First-principles data

* ordered Hf0.5Zr0.5ScGa2Sb2 (I4mm): HSE06 volume 21.8 Å³/atom
* Sr2InSbO6 (C2/m): HSE06 theoretical band gap 3.56 eV; vs experiment: Sr2InSbO6 (P21/c): band gap 4.2 eV (powder, diffuse reflectance)